Computed values

r2SCAN run on delafossite PdCoO2, sheared by +3.6% between the [11-20] and [0001] axes finished: average DOS within approximately ±0.2 eV of the Fermi level = 0.129 states/eV per atom, direction-averaged ωp = 3.752 eV, directionally averaged resistivity–mean free path product = 23.31 10⁻¹⁶ Ω m², strain-induced change in total energy = 2.539 meV per atom, tangential stress = 2.211 GPa; vs expt.: PdCoO2 (R-3m): plasma energy 4.13 eV (in the basal plane, at 295 K, from the optical conductivity, on a single crystal)